Simulation summary

compound  space group  case  theory  remark  result  measured
chalcopyrite CuAlS2  -  uniaxially strained by +2% along [001]  PBEsol  -  volume per atom 18.1 Å³/atom  unstrained CuAlS2 (I-42d): volume 18.57 Å³/atom (diffraction)
CeCoGe3  I4mm  +1% uniaxial strain along [100], other dimensions held  PBEsol  without LO-TO splitting  ω_max(Γ) 312 cm-1  -
Mg4S2SeTe  I-42m  -  PBEsol  -  formation enthalpy -1.19 eV/atom  -
zinc-blende AlP  F-43m  +4.5% shear strain between [110] and [001]  HISS  -  calculated minimum direct band gap 4.386 eV  unstrained AlP (zincblende, F-43m): smallest direct gap 3.62 eV (298 K)
GdIr2Ga2  I4/mmm, no. 139  uniaxially strained by -1% along [001]  PET-OMat-S (machine-learned potential)  -  minimum optical phonon frequency ω_min at the Γ point (imaginary modes negative) 69.65 cm-1  -
TiWNi2Zn2  P-3m1, no. 164  -  PBEsol  -  ρλ perpendicular to the c-axis 20.49 10⁻¹⁶ Ω m²; ρλ along the c-axis 9.981 10⁻¹⁶ Ω m²; isotropic Poisson ratio (VRH) 0.306; polycrystalline P-wave velocity 5.404 km/s; S-wave velocity of the polycrystalline material 2.857 km/s; ΘD (elastic) 406.5 K  -
ZrTaV4  F-43m, no. 216  -  PBEsol  -  density of electronic states g(E) within roughly 0.2 eV on either side of the Fermi level 1.699 states/eV per atom; Hill shear modulus 16.60 GPa; Young's modulus (Voigt–Reuss–Hill average) 48.30 GPa; elastic stiffness coefficient c11 200.9 GPa; elastic stiffness coefficient c12 168.7 GPa; elastic stiffness coefficient c44 16.91 GPa  -
PoO2  Fm-3m, no. 225  (001) biaxial strain, ε = +1%  HISS+SOC  -  minimum optical phonon frequency ω_min at the Γ point (imaginary modes negative) -164.9 cm-1  -
Cd3ZnS3Te  P3m1  -  Stillinger-Weber (force field)  -  Hill shear modulus 33.13 GPa; Young's modulus (Voigt–Reuss–Hill average) 85.79 GPa; elastic stiffness coefficient c11 121.4 GPa; elastic stiffness coefficient c12 49.56 GPa; elastic stiffness coefficient c13 43.12 GPa; elastic stiffness coefficient c33 113.8 GPa  -
GaAl3As3Sb  P3m1, no. 156  (0001) biaxial strain, ε = +2.4%  r2SCAN  without LO-TO splitting  ω_max(Γ) 366 cm-1  -
LaCa4Mg  P4/mmm, no. 123  -  SevenNet-0 (machine-learned potential)  -  elastic stiffness coefficient c44 9.36 GPa; isotropic Poisson ratio (VRH) 0.327; polycrystalline P-wave velocity 3.495 km/s; S-wave velocity of the polycrystalline material 1.772 km/s; ΘD (elastic) 175.7 K  -
Na2MoBr6  R-3  -1.5% uniaxial strain along [11-20]  rVV10  -  total magnetic moment per atom 0.22 μB per atom  -
Na2LaSbTe4  P2/m  -  LDA  -  calculated band-gap energy 0.84 eV  -
Cs5CuSbAs  R3m, no. 160  -  r2SCAN  -  me* 0.47 m0  -
Ti6ZnAl  Pm-3, no. 200  -  PET-OMAD-S (machine-learned potential)  without LO-TO splitting  ω_max(Γ) 302 cm-1  -
MgGa2Se3Te  P1, no. 1  +1.5% [010] uniaxial strain, lateral dimensions fixed  PBEsol  -  static dielectric constant κ 10.4  -